DFT results

## ordered In<sub>0.5</sub>Al<sub>0.5</sub>P<sub>0.5</sub>Sb<sub>0.5</sub> [No. 25]
PBE results
polycrystalline shear modulus in the Voigt-Reuss-Hill approximation: 29.51 GPa
isotropic Young's modulus in the Voigt–Reuss–Hill (VRH) scheme: 75.07 GPa
ν<sub>H</sub>: 0.272
Vickers hardness H<sub>V</sub> from an empirical formula: 4.457 GPa
longitudinal acoustic velocity (polycrystalline average): 4.629 km s⁻¹

## InSb-I
PET-MAD-S 1.6 (machine-learned potential) results
polycrystalline shear modulus in the Voigt-Reuss-Hill approximation: 21.37 GPa
isotropic Young's modulus in the Voigt–Reuss–Hill (VRH) scheme: 55.25 GPa
single-crystal elastic constant C11: 62.62 GPa
single-crystal elastic constant C12: 35.39 GPa
single-crystal elastic constant C44: 28.91 GPa
ν<sub>H</sub>: 0.293
experimental value: shear modulus = 22.1 GPa (isotropic average of measured elastic constants), Young's modulus = 61.9 GPa (zincblende, isotropic polycrystal average), C11 = 67.2 GPa (zincblende, 298 K), C12 = 36.7 GPa (ZnS type, single crystal, adiabatic), C44 = 30.2 GPa (single crystal, 300 K), Poisson's ratio = 0.298 (isotropic average of measured elastic constants)

## ScCuOSe [No. 25]
MACE-MPA-0 (machine-learned potential) results
polycrystalline shear modulus in the Voigt-Reuss-Hill approximation: 42.03 GPa
isotropic Young's modulus in the Voigt–Reuss–Hill (VRH) scheme: 107.8 GPa
ν<sub>H</sub>: 0.283
longitudinal acoustic velocity (polycrystalline average): 5.164 km s⁻¹
aggregate shear-wave velocity V<sub>S</sub>: 2.842 km s⁻¹
Debye temperature (elastic): 372.4 K

## NbMnFe4 [P63mc]
SevenNet-0 (machine-learned potential) results
polycrystalline shear modulus in the Voigt-Reuss-Hill approximation: 54.97 GPa
isotropic Young's modulus in the Voigt–Reuss–Hill (VRH) scheme: 146.2 GPa
single-crystal elastic constant C11: 207.6 GPa
single-crystal elastic constant C12: 101.2 GPa
single-crystal elastic constant C13: 103.9 GPa
single-crystal elastic constant C33: 263.6 GPa

## MgGeN2 [P3m1]
PBE results
polycrystalline shear modulus in the Voigt-Reuss-Hill approximation: 70.35 GPa
isotropic Young's modulus in the Voigt–Reuss–Hill (VRH) scheme: 178.2 GPa
single-crystal elastic constant C11: 236.0 GPa
single-crystal elastic constant C12: 88.32 GPa
single-crystal elastic constant C13: 59.10 GPa
single-crystal elastic constant C33: 262.0 GPa

## Sn2As2O7 [P21/c]
MACE-MPA-0 (machine-learned potential) results
polycrystalline shear modulus in the Voigt-Reuss-Hill approximation: 16.70 GPa
isotropic Young's modulus in the Voigt–Reuss–Hill (VRH) scheme: 38.76 GPa
ν<sub>H</sub>: 0.161
longitudinal acoustic velocity (polycrystalline average): 3.116 km s⁻¹
aggregate shear-wave velocity V<sub>S</sub>: 1.981 km s⁻¹
Debye temperature (elastic): 248.8 K

## ordered GaP<sub>0.25</sub>As<sub>0.5</sub>Sb<sub>0.25</sub> [No. 156]
r2SCAN results
polycrystalline shear modulus in the Voigt-Reuss-Hill approximation: 42.98 GPa
isotropic Young's modulus in the Voigt–Reuss–Hill (VRH) scheme: 106.5 GPa
single-crystal elastic constant C11: 129.3 GPa
single-crystal elastic constant C12: 43.81 GPa
single-crystal elastic constant C13: 27.24 GPa
single-crystal elastic constant C33: 156.1 GPa

## TiNbVSi<sub>6</sub> [No. 3]
SevenNet-l3i5 (machine-learned potential) results
polycrystalline shear modulus in the Voigt-Reuss-Hill approximation: 63.40 GPa
isotropic Young's modulus in the Voigt–Reuss–Hill (VRH) scheme: 169.1 GPa

## CaLi9Co2 [P6/mmm]
PET-OMat-S (machine-learned potential) results
polycrystalline shear modulus in the Voigt-Reuss-Hill approximation: 9.18 GPa
isotropic Young's modulus in the Voigt–Reuss–Hill (VRH) scheme: 23.84 GPa
single-crystal elastic constant C11: 40.31 GPa
single-crystal elastic constant C12: 16.21 GPa
single-crystal elastic constant C13: 9.23 GPa
single-crystal elastic constant C33: 30.54 GPa

## IrCo2 [P-3m1]
SevenNet-l3i5 (machine-learned potential) results
polycrystalline shear modulus in the Voigt-Reuss-Hill approximation: 111.8 GPa
isotropic Young's modulus in the Voigt–Reuss–Hill (VRH) scheme: 294.6 GPa
single-crystal elastic constant C11: 479.7 GPa
single-crystal elastic constant C12: 280.2 GPa
single-crystal elastic constant C13: 149.3 GPa
single-crystal elastic constant C33: 369.1 GPa

## ZrSiSe [No. 129]
MACE-MPA-0+D3(BJ) (machine-learned potential) results
polycrystalline shear modulus in the Voigt-Reuss-Hill approximation: 99.65 GPa
isotropic Young's modulus in the Voigt–Reuss–Hill (VRH) scheme: 238.0 GPa
single-crystal elastic constant C11: 280.3 GPa
single-crystal elastic constant C12: 94.68 GPa
single-crystal elastic constant C13: 65.99 GPa
single-crystal elastic constant C33: 185.6 GPa

## BaSrBiCl [No. 123]
PET-OMat-S (machine-learned potential) results
polycrystalline shear modulus in the Voigt-Reuss-Hill approximation: 13.95 GPa
isotropic Young's modulus in the Voigt–Reuss–Hill (VRH) scheme: 35.31 GPa
single-crystal elastic constant C11: 42.74 GPa
single-crystal elastic constant C12: 24.44 GPa
single-crystal elastic constant C13: 6.53 GPa
single-crystal elastic constant C33: 66.02 GPa

## Ni<sub>3</sub>Cu<sub>3</sub>Sn<sub>2</sub> [No. 38]
MACE-MPA-0 (machine-learned potential) results
polycrystalline shear modulus in the Voigt-Reuss-Hill approximation: 49.15 GPa
isotropic Young's modulus in the Voigt–Reuss–Hill (VRH) scheme: 131.0 GPa
ν<sub>H</sub>: 0.333
longitudinal acoustic velocity (polycrystalline average): 4.620 km s⁻¹
aggregate shear-wave velocity V<sub>S</sub>: 2.312 km s⁻¹
Debye temperature (elastic): 323.2 K

## ordered Cs<sub>0.5</sub>Li<sub>0.5</sub>TaO<sub>3</sub> [No. 225], at 2.5 GPa
PBEsol results
polycrystalline shear modulus in the Voigt-Reuss-Hill approximation: 124.9 GPa
isotropic Young's modulus in the Voigt–Reuss–Hill (VRH) scheme: 313.3 GPa
single-crystal elastic constant C11: 447.4 GPa
single-crystal elastic constant C12: 94.93 GPa
single-crystal elastic constant C44: 98.88 GPa

## MgCuH<sub>3</sub>F [No. 38]
PET-MAD-S 1.6 (machine-learned potential) results
polycrystalline shear modulus in the Voigt-Reuss-Hill approximation: 24.34 GPa
isotropic Young's modulus in the Voigt–Reuss–Hill (VRH) scheme: 62.53 GPa

## Ca<sub>2</sub>TiSiO<sub>6</sub> [No. 123]
MACE-MPA-0 (machine-learned potential) results
polycrystalline shear modulus in the Voigt-Reuss-Hill approximation: 126.3 GPa
isotropic Young's modulus in the Voigt–Reuss–Hill (VRH) scheme: 311.4 GPa
single-crystal elastic constant C11: 386.0 GPa
single-crystal elastic constant C12: 101.7 GPa
single-crystal elastic constant C13: 114.8 GPa
single-crystal elastic constant C33: 319.7 GPa
experimental value: Ca2TiSiO6 (Fm-3m): shear modulus = 109 GPa (ultrasonic interferometry)

## GaY4N5 [R3m]
PET-OMat-S (machine-learned potential) results
polycrystalline shear modulus in the Voigt-Reuss-Hill approximation: 31.60 GPa
isotropic Young's modulus in the Voigt–Reuss–Hill (VRH) scheme: 86.57 GPa
single-crystal elastic constant C11: 163.4 GPa
single-crystal elastic constant C12: 88.17 GPa
single-crystal elastic constant C13: 73.67 GPa
single-crystal elastic constant C33: 200.6 GPa

## ScZnInO<sub>4</sub> [No. 160]
MACE-MPA-0 (machine-learned potential) results
polycrystalline shear modulus in the Voigt-Reuss-Hill approximation: 50.08 GPa
isotropic Young's modulus in the Voigt–Reuss–Hill (VRH) scheme: 133.7 GPa
single-crystal elastic constant C11: 218.7 GPa
single-crystal elastic constant C12: 130.9 GPa
single-crystal elastic constant C13: 79.54 GPa
single-crystal elastic constant C33: 204.5 GPa

## HgCdSeTe [R3m], on the lattice of HgZnSeTe
PBE results
remark: doubtful
polycrystalline shear modulus in the Voigt-Reuss-Hill approximation: 8.66 GPa
isotropic Young's modulus in the Voigt–Reuss–Hill (VRH) scheme: 24.81 GPa
single-crystal elastic constant C11: 77.87 GPa
single-crystal elastic constant C12: 55.93 GPa
single-crystal elastic constant C13: 50.36 GPa
single-crystal elastic constant C33: 85.50 GPa

## W<sub>2</sub>MoN<sub>3</sub> [No. 156]
PET-MAD-S 1.6 (machine-learned potential) results
polycrystalline shear modulus in the Voigt-Reuss-Hill approximation: 65.58 GPa
isotropic Young's modulus in the Voigt–Reuss–Hill (VRH) scheme: 181.0 GPa
single-crystal elastic constant C11: 322.3 GPa
single-crystal elastic constant C12: 132.4 GPa
single-crystal elastic constant C13: 254.8 GPa
single-crystal elastic constant C33: 579.7 GPa

## zinc-blende GaN
LDA results
polycrystalline shear modulus in the Voigt-Reuss-Hill approximation: 109.7 GPa
isotropic Young's modulus in the Voigt–Reuss–Hill (VRH) scheme: 277.4 GPa
energy relative to wurtzite: 6.03 meV atom⁻¹
ν<sub>H</sub>: 0.265
Vickers hardness H<sub>V</sub> from an empirical formula: 16.56 GPa
experimental value: Knoop hardness = 1830 kgf/mm² (zincblende); GaN (F-43m): Young's modulus = 293 GPa (film, Berkovich nanoindentation); GaN (P63mc): shear modulus = 118 GPa, Poisson's ratio = 0.23 (biaxial strain, survey of literature data, x-ray lattice strain)

## ordered Sn<sub>0.25</sub>Ge<sub>0.5</sub>Si<sub>0.25</sub>O<sub>2</sub> [No. 65]
MACE-MPA-0+D3(BJ) (machine-learned potential) results
polycrystalline shear modulus in the Voigt-Reuss-Hill approximation: 133.5 GPa
isotropic Young's modulus in the Voigt–Reuss–Hill (VRH) scheme: 334.5 GPa
ν<sub>H</sub>: 0.253
longitudinal acoustic velocity (polycrystalline average): 8.238 km s⁻¹
aggregate shear-wave velocity V<sub>S</sub>: 4.739 km s⁻¹
Debye temperature (elastic): 732.7 K

## chalcopyrite CdSnP<sub>2</sub> [No. 122], constrained to the CdSnAs<sub>2</sub> lattice
LDA results
remark: doubtful
polycrystalline shear modulus in the Voigt-Reuss-Hill approximation: 30.05 GPa
isotropic Young's modulus in the Voigt–Reuss–Hill (VRH) scheme: 71.59 GPa
single-crystal elastic constant C11: 67.39 GPa
single-crystal elastic constant C12: 23.27 GPa
single-crystal elastic constant C13: 24.78 GPa
single-crystal elastic constant C33: 67.48 GPa

## InGaAlP<sub>3</sub> [No. 156], constrained to the InGaAlAs<sub>3</sub> lattice
PET-MAD-S 1.6 (machine-learned potential) results
polycrystalline shear modulus in the Voigt-Reuss-Hill approximation: 38.12 GPa
isotropic Young's modulus in the Voigt–Reuss–Hill (VRH) scheme: 90.26 GPa
single-crystal elastic constant C11: 102.5 GPa
single-crystal elastic constant C12: 23.21 GPa
single-crystal elastic constant C13: 15.31 GPa
single-crystal elastic constant C33: 115.6 GPa

## ordered Mg<sub>0.25</sub>Cd<sub>0.75</sub>Se [No. 156]
PBE results
polycrystalline shear modulus in the Voigt-Reuss-Hill approximation: 14.83 GPa
isotropic Young's modulus in the Voigt–Reuss–Hill (VRH) scheme: 40.09 GPa
single-crystal elastic constant C11: 66.05 GPa
single-crystal elastic constant C12: 37.49 GPa
single-crystal elastic constant C13: 31.06 GPa

## ordered ZnSe<sub>0.25</sub>Te<sub>0.75</sub> [No. 156]
PET-OMAD-S (machine-learned potential) results
polycrystalline shear modulus in the Voigt-Reuss-Hill approximation: 24.01 GPa
isotropic Young's modulus in the Voigt–Reuss–Hill (VRH) scheme: 62.19 GPa
single-crystal elastic constant C11: 84.29 GPa
single-crystal elastic constant C12: 37.63 GPa
single-crystal elastic constant C13: 27.31 GPa
single-crystal elastic constant C33: 102.2 GPa

## Pd<sub>4</sub>Ni<sub>3</sub> [No. 166]
MACE-MPA-0 (machine-learned potential) results
polycrystalline shear modulus in the Voigt-Reuss-Hill approximation: 63.99 GPa
isotropic Young's modulus in the Voigt–Reuss–Hill (VRH) scheme: 170.6 GPa
single-crystal elastic constant C11: 273.2 GPa
single-crystal elastic constant C12: 125.1 GPa
single-crystal elastic constant C13: 111.5 GPa
single-crystal elastic constant C33: 290.4 GPa

## NbCo<sub>2</sub>Al [No. 123]
PBEsol results
remark: doubtful
polycrystalline shear modulus in the Voigt-Reuss-Hill approximation: 60.50 GPa
isotropic Young's modulus in the Voigt–Reuss–Hill (VRH) scheme: 163.6 GPa
single-crystal elastic constant C33: 186.3 GPa
ν<sub>H</sub>: 0.352
longitudinal acoustic velocity (polycrystalline average): 5.866 km s⁻¹
aggregate shear-wave velocity V<sub>S</sub>: 2.800 km s⁻¹

## pyrite-type MgTe2 [Pa-3]
PET-OMat-S+D3(BJ) (machine-learned potential) results
polycrystalline shear modulus in the Voigt-Reuss-Hill approximation: 25.82 GPa
isotropic Young's modulus in the Voigt–Reuss–Hill (VRH) scheme: 64.97 GPa
single-crystal elastic constant C11: 76.07 GPa
single-crystal elastic constant C12: 29.09 GPa
single-crystal elastic constant C44: 27.51 GPa
ν<sub>H</sub>: 0.258

## Ag<sub>6</sub>InSn [No. 123]
SevenNet-0 (machine-learned potential) results
polycrystalline shear modulus in the Voigt-Reuss-Hill approximation: 11.25 GPa
isotropic Young's modulus in the Voigt–Reuss–Hill (VRH) scheme: 32.13 GPa
single-crystal elastic constant C11: 89.14 GPa
single-crystal elastic constant C12: 66.82 GPa
single-crystal elastic constant C13: 66.75 GPa
single-crystal elastic constant C33: 88.81 GPa

## ordered NbAs<sub>0.5</sub>P<sub>0.5</sub> [No. 44]
PET-MAD-S 1.6 (machine-learned potential) results
polycrystalline shear modulus in the Voigt-Reuss-Hill approximation: 93.18 GPa
isotropic Young's modulus in the Voigt–Reuss–Hill (VRH) scheme: 234.8 GPa

## Ce<sub>2</sub>AuO<sub>4</sub> [No. 139]
SevenNet-l3i5 (machine-learned potential) results
polycrystalline shear modulus in the Voigt-Reuss-Hill approximation: 29.51 GPa
isotropic Young's modulus in the Voigt–Reuss–Hill (VRH) scheme: 83.08 GPa
single-crystal elastic constant C11: 327.3 GPa
single-crystal elastic constant C12: 191.4 GPa
single-crystal elastic constant C13: 68.01 GPa
single-crystal elastic constant C33: 173.1 GPa